Computed values

HSE12 run on VRh3 intermetallic (Pm-3m), +1.5% uniaxial deformation along [111] finished: near-Fermi-level density of states (DOS, window half-width ≈ 0.2 eV) = 0.344 states/eV per atom, mean Fermi speed = 6.920 10⁵ m/s, total energy per atom referenced to zero strain = 4.915 meV/atom, uniaxial stress (tension positive) = 7.906 GPa
TASK run on lithium silver chloride Li4AgCl5 (R3m) finished: calculated direct gap E_g,dir = 4.375 eV
LDA run on In5P3As2 (I-4m2) finished: calculated direct gap E_g,dir = 0.180 eV [measured: In5P3As2 (alloy, F-43m): band gap = 0.93 eV (film, 4 K, photoluminescence)]
HSE06 run on In4P3Sb (Pmm2) finished: calculated direct gap E_g,dir = 0.591 eV, VRH shear modulus G = 31.83 GPa, Young's modulus E in the Hill approximation = 81.43 GPa, ν_VRH = 0.279, empirically estimated Vickers hardness = 4.806 GPa, polycrystalline longitudinal sound velocity = 4.542 km/s
r²SCAN+D4 run on Cs3AgAuCl2Br3 (I4mm) finished: atomic volume = 36.8 Å³ per atom
GGA-PBEsol run on hafnium titanium nitride HfTiN2 (I41/amd), keeping the HfZrN2 lattice finished: near-Fermi-level density of states (DOS, window half-width ≈ 0.2 eV) = 0.430 states/eV per atom
HSE06 run on barium hafnium sulfide Ba2HfS4 (I4/mmm) finished: calculated direct gap E_g,dir = 1.780 eV, median of the optical transition energies = 6.368 eV
PET-OMAD-S (machine-learned potential) run on CuGePS (R3m) finished: bulk modulus K = 85 GPa
RS-DDH run on In3BP3Sb (Amm2) finished: calculated VBM–CBM gap = 0.76 eV
HISS run on YFeB2O6 (R-3) (remark: not the ground state) finished: calculated VBM–CBM gap = 4.84 eV
r²SCAN run on V4Mo3W intermetallic (Fmmm) finished: calculated VBM–CBM gap = 0.00 eV
HSE06 run on Ir2RhCu intermetallic (Pmm2) finished: near-Fermi-level density of states (DOS, window half-width ≈ 0.2 eV) = 0.678 states/eV per atom, mean Fermi speed = 4.966 10⁵ m/s
r²SCAN run on indium sulfide In2S (Cmcm) finished: maximum first-shell S–neighbour separation r_max = 2.979 Å
BLYP run on TaNb6Pd intermetallic (Pm-3) finished: atomic volume = 18.7 Å³ per atom
BLYP run on NiAl3 (Cmcm) finished: atomic volume = 15.4 Å³ per atom
r²SCAN run on TiPd4 intermetallic (I4/m) finished: near-Fermi-level density of states (DOS, window half-width ≈ 0.2 eV) = 0.940 states/eV per atom